Computed values

Task: estimate the r2SCAN result for Pd6Pt3Cu (P21/m) (remark: the magnetic order is undecided).
Answer: magnetic moment 0.20 μB per atom

Q: What does r2SCAN give for FeNiSb4 (P21/c)?
A: The largest atomic moment is 1.53 μB, the magnetisation is 0.00 T, the size of the spin polarisation at Fermi level is 0.00 % and the lead of parallel spins over the best other order is -64 meV per magnetic atom.

Q: What does r2SCAN give for FeCo3Ni3 (R3m)?
A: The formation energy is 0.00 eV per atom.

Q: What does r2SCAN give for Ta2Nb3 (Fmmm)?
A: The calculated band gap is 0.00 eV.

Task: estimate the r2SCAN result for MgIn3 (Pm-3m).
Answer: volume 24.2 Å³ per atom

Task: estimate the derived from a search for surface states (r2SCAN) result for Cd2BeO3 (Cmc21) (remark: may differ on a face or cut of like energy).
Answer: share of the crystal's semilocal gap that the face keeps 97 %

Task: estimate the r2SCAN+U result for K2SrV4O12 (P4/nbm).
Answer: bulk modulus 43 GPa

Task: estimate the HSE06 result for Mg3ZnS4 (Pmn21).
Answer: calculated least direct gap 4.29 eV

Q: What does r2SCAN give for Pd7Te (Fm-3m)?
A: The formation energy is -0.12 eV per atom.

Q: What does rev-vdW-DF2 give for Pt11PS24 (R-3)?
A: The formation energy is -0.38 eV per atom.

Q: What does r2SCAN give for SrPt2O4 (I41/a)?
A: The magnetic moment is 0.00 μB per atom.

Task: estimate the r2SCAN+rVV10 result for perite PbBiO2Cl.
Answer: bulk modulus 58 GPa
In the lab, PbBiO2Cl (tetragonal Sillen X, I4/mmm) shows a bulk modulus of 56 GPa (powder, 300 K, high-pressure synchrotron XRD).

Task: estimate the r2SCAN result for CaSmGa(10-12) surface (P63/mmc).
Answer: surface energy 0.92 J/m²

Q: What does HSE06 give for Ba2WO5 (Pnma)?
A: The calculated least direct gap is 4.32 eV.
When it is measured, the band gap is 3.9 eV (powder, UV-vis diffuse reflectance).

Q: What does r2SCAN+rVV10 give for Zn3Ta2O8 (C2/c)?
A: The density is 7.24 g/cm³, the energy above competing phases is 8 meV/atom and the cohesive energy is 5.89 eV/atom.

Task: estimate the RPBE result for Th2Zr3Si4(100) surface (P21/c).
Answer: adsorption energy of NH by RPBE -0.92 eV, adsorption energy of NH2 by RPBE -0.93 eV and adsorption energy of NH less that of NH2 by RPBE 0.01 eV

Q: What does r2SCAN give for LiSc15C8 (P3m1)?
A: The density is 2.98 g/cm³, the energy above competing phases is 77 meV/atom, the cohesive energy is 5.61 eV/atom and the states at Fermi level is 0.26 per eV per atom.

Task: estimate the PBEsol against the same mixture relaxed again result for MoRhP (Pnma) (compare: mixture).
Answer: energy in PBEsol above the mixture of its competing phases -21 meV per atom

Task: estimate the PBEsol result for Ta3Rh(210) surface (Pm-3n).
Answer: surface energy 3.09 J/m²

Q: What does r2SCAN give for Mg6Cu16Si7-type Ta6Ni16Ge7?
A: The mean energy of a set of vacancies is 1.02 eV.

Task: estimate the r2SCAN result for Li4Tb3Sn4 (Immm).
Answer: formation energy -0.71 eV per atom

Task: estimate the r2SCAN result for CsAg2In (Pmmn).
Answer: bulk modulus 21 GPa

Q: What does r2SCAN give for HgThN (P4/nmm)?
A: The density is 11.10 g/cm³, the energy above competing phases is -51 meV/atom, the cohesive energy is 5.03 eV/atom and the states at Fermi level is 0.47 per eV per atom.

Q: What does r2SCAN give for the (111) surface of Al (Fm-3m)?
A: The surface energy is 0.94 J/m².
Measurements on Al (Fm-3m) find a mean surface energy of 0.98 J/m² (solid-vapor surface).